Simulation summary

Q: What does r2SCAN+rVV10 give for LiYS2 (I41/amd)?
A: The ΔEf is -2.20 eV atom⁻¹.

Task: estimate the r2SCAN+rVV10 result for Sr2NiH5 (I4mm).
Answer: ΔEf -0.54 eV atom⁻¹

Q: What does r2SCAN give for Y2Pt6Si (R-3m)?
A: The ΔEf is -1.19 eV atom⁻¹.

Q: What does PBEsol give for Cu4MnTe4 (I-42m)?
A: The ΔEf is -0.04 eV atom⁻¹.

Q: What does PET-MAD-S 1.6 (machine-learned potential) give for AlB2P2As (C2)?
A: The ΔEf is -0.26 eV atom⁻¹.

Task: estimate the PBEsol result for ZnN6 (C2).
Answer: ΔEf 0.32 eV atom⁻¹
Measurements on ZnN6 (phase not stated) find a formation enthalpy of 52 kcal/mol (298.15 K).

Q: What does PBEsol give for HfZrIr4Zn2 (I-4m2)?
A: The ΔEf is -0.59 eV atom⁻¹.

Task: estimate the SevenNet-0 (machine-learned potential) result for CuAg3Br2Cl6 (Cm) (remark: doubtful: it includes the strain energy of another functional's geometry).
Answer: ΔEf -0.41 eV atom⁻¹

Task: estimate the HSE06 result for MgZn2S2Te (Imm2).
Answer: ΔEf -0.96 eV atom⁻¹

Task: estimate the r2SCAN result for B2 ScIr (Pm-3m).
Answer: ΔEf -1.12 eV atom⁻¹
Experimentally, it has a formation enthalpy of -180 kJ/mol (give or take 0.031, by direct synthesis calorimetry).

Q: What does r2SCAN+rVV10 give for BaBi3 (Pm-3m) (remark: doubtful: it includes the strain energy of another functional's geometry)?
A: The ΔEf is -0.54 eV atom⁻¹.

Q: What does r2SCAN give for Sr5AgO6 (C2/m)?
A: The ΔEf is -2.45 eV atom⁻¹.

Task: estimate the PBEsol result for Ru6CuRhAl16 (C2/m).
Answer: ΔEf -0.59 eV atom⁻¹

Q: What does r2SCAN+SOC give for ordered InAs0.5Sb0.5 (C2/m) (remark: doubtful: it includes the strain energy of another functional's geometry)?
A: The ΔEf is -0.10 eV atom⁻¹.

Q: What does SevenNet-l3i5 (machine-learned potential) give for TiTaC2 (P-3m1)?
A: The ΔEf is -0.79 eV atom⁻¹.

Q: What does LDA give for Fe2PtNi2 (P4mm) (remark: doubtful: it includes the strain energy of another functional's geometry)?
A: The ΔEf is 0.00 eV atom⁻¹.

Q: What does PET-OMat-S (machine-learned potential) give for Ca6AuSb2 (P-62m)?
A: The ΔEf is -0.77 eV atom⁻¹.

Q: What does r2SCAN give for InGa4AsSb4 (Cm)?
A: The ΔEf is -0.25 eV atom⁻¹.

Q: What does HSE06 give for Mg4ScSe5 (I4/mmm) (remark: doubtful: it includes the strain energy of another functional's geometry)?
A: The ΔEf is -1.44 eV atom⁻¹.

Task: estimate the PBEsol result for W3Si5Ge (C2).
Answer: ΔEf -0.29 eV atom⁻¹

Task: estimate the HSE06 result for B2CS (I-42d).
Answer: ΔEf -0.24 eV atom⁻¹

Q: What does BLYP give for Co2Ni3Cu2 (Cm) (remark: doubtful: it includes the strain energy of another functional's geometry)?
A: The ΔEf is 0.11 eV atom⁻¹.

Q: What does SevenNet-l3i5 (machine-learned potential) give for FeCo4Sb4 (I4/m)?
A: The ΔEf is -0.13 eV atom⁻¹.

Q: What does rev-vdW-DF2 give for Ba2SrIn (P4/mmm) (remark: doubtful: it includes the strain energy of another functional's geometry)?
A: The ΔEf is -0.24 eV atom⁻¹.